First-principles data

Formula & Space group & Method & Volume [Å³/atom] & measured \\
\hline
cinnabar-type HgSe & P3121 & r²SCAN+D4 & 26.8 & HgSe (F-43m): volume = 27.98 Å³/atom (diffraction) \\